## Zr<sub>2</sub>TiSiO<sub>8</sub> (I-4m2), -1% isotropic strain within the (001) plane
B3LYP results
calculated band gap: 5.4 eV

## ScAlO3 (Cm)
DFT (PBE) results
electron effective mass: 1.97 electron masses

## pyrite-type CuSe<sub>2</sub>
DFT (PBEsol) results
formation energy: -0.1 eV per atom
measured: CuSe2 (phase not stated): formation enthalpy -10.3 kcal/mol (298 K)

## K<sub>2</sub>IrF<sub>6</sub> (P-3m1)
DFT (r2SCAN) results
lattice constant a: 5.767 Å
lattice constant c: 4.584 Å
density: 4.834 g/cm³
mean distance to the nearest neighbour: 2.134 Å
measured: a = 5.789, c = 4.651 Å (diffraction)